SnN2 (Pa-3): theory against experiment

Bulk modulus. Calculations give 211 GPa with r2SCAN, 194.9 GPa with PET-OMAD-S (machine-learned potential) and 195.2 GPa with PBEsol. Measurements give 219 GPa.

Lattice constant a. Calculations give 5.087 Å with r2SCAN and 5.06 Å with HSE06. Measurements give 5.068 Å.